When Gd₃YO₆ (R3̄) is calculated with r²SCAN, with HSE06's ε∞, the static relative permittivity is 13.2.

We ran HSE06+D3 on La₃Sc₅O₁₂ (Ia3̄d) and found that its static relative permittivity is 15.6.

We ran r²SCAN0 on Ruddlesden-Popper Ba₂SnO₄ and found that its static relative permittivity is 16.0.

In experiments on Mg2Si (Fm-3m), the static permittivity is 20 (300 K, quoted from Madelung's handbook). We ran HSEsol on Mg2Si (Fm-3m) and found that its static relative permittivity is 20.1.

When MnGa2O4 (Fd-3m) is calculated with r²SCAN, with HSE06's ε∞, the static relative permittivity is 10.6.

We ran DFT (r2SCAN) on CaTm₂O₄ (Pnma) and found that its static relative permittivity is 25.5.

We ran r²SCAN+U, with HSE06's ε∞ on scheelite-type NaCeMo₂O₈ (I4̄) and found that its static relative permittivity is 13.5.

We ran r²SCANh on Ba₃SeO₆ (R3̄) and found that its static relative permittivity is 17.9.